r2SCAN+U run on ZnMn3Fe2O8 (Imm2) finished: mean atomic volume = 11.0 A^3/atom
HSEsol run on CaCuP (P63/mmc) finished: calculated bandgap energy = 0.47 eV; vs experiment: CaCuP (hexagonal, planar Cu-P sheets, P63/mmc): optical gap 2.5 eV (film, optical transmission and reflection)
HSE06+D3 run on KPt2Ga3 (R-3m) finished: crystallographic density D_x = 8.24 g/cm^3, energy relative to competing phases = 217 meV atom⁻¹
hybrid DFT (HSE06) run on CsLaTiO4 (P21/m) finished: mean atomic volume = 22.1 A^3/atom
DFT (r2SCAN) run on MgS2O7 (P21/c) finished: calculated minimum vertical gap between the valence and conduction bands = 6.64 eV
PBE force theorem run on Co6IrPd (Fm-3m), transition: Curie finished: θ_CW (magnetic force theorem) = 1271 K, width of the magnon spectrum from force-theorem calculations = 519 meV, magnon stiffness calculated with the force theorem = 456 meV Å²
r2SCAN+rVV10 run on Se10I2 (C2) finished: net magnetic moment μ = 0.00 μB/atom
a Pourbaix diagram (r2SCAN, with tabulated energies of ions and oxides) run on InMo3Te3 (P63/m) finished: fraction of non-O, non-H atoms dissolved or released as gas at pH 0 and 0 V = 57 %, PBR based on oxygen-containing solid products (pH 0, 0 V) = 0.0, ΔG_pbx (pH 0, 0 V) = 0.74 eV per atom
r2SCAN+rVV10 run on PtAl2I8 (C2/m) finished: mean atomic volume = 39.6 A^3/atom
DFT (r2SCAN) run on Na5Pu3O12 (P-6) finished: E_form = -2.38 eV per atom
r2SCANh run on NaZnAlN2 (P2/m) finished: calculated minimum vertical gap between the valence and conduction bands = 2.63 eV, crystallographic density D_x = 4.05 g/cm^3, energy relative to competing phases = -13 meV atom⁻¹
r2SCAN+rVV10 run on Sn2(BF4)F3 (Cc) finished: mean atomic volume = 14.5 A^3/atom; vs experiment: Sn2(BF4)F3 (P21/c): volume 16.80 Å³/atom (diffraction)
DFT-PBE run on Ge (Fmmm) finished: net magnetic moment μ = 0.00 μB/atom
DFT (r2SCAN) run on ScAuAl (P-62c) finished: bulk elastic modulus = 116 GPa
hybrid DFT (HSE06) run on Sr2VWO6 (I4/m) finished: E_form = -2.76 eV per atom
DFT (r2SCAN) run on Ta4CN3 (R3m) finished: E_form = -1.14 eV per atom
DFT-PBE run on Ba7Au5P7 (P-6m2), NSP calculation finished: E_form = -0.87 eV per atom
r2SCAN+rVV10 run on Be11C4N2 (Amm2) finished: net magnetic moment μ = 0.00 μB/atom
DFT (r2SCAN) run on AlCr3S6 (Imm2) (remark: the magnetic order is undecided) finished: net magnetic moment μ = 0.30 μB/atom
DFT (r2SCAN) run on SrCaF4 (Pmc21) finished: net magnetic moment μ = 0.00 μB/atom
r2SCAN+rVV10 run on NaF2 (P21/m) finished: bulk elastic modulus = 28 GPa
DFT (r2SCAN) run on MgMn2N2 (I4/mmm) finished: net magnetic moment μ = 0.00 μB/atom
rev-vdW-DF2 run on AlOI (Pmmn) finished: mean atomic volume = 19.3 A^3/atom
HSEsol run on KLiCd3S4 (R3m) finished: calculated minimum vertical gap between the valence and conduction bands = 2.44 eV, crystallographic density D_x = 4.01 g/cm^3, energy relative to competing phases = 10 meV atom⁻¹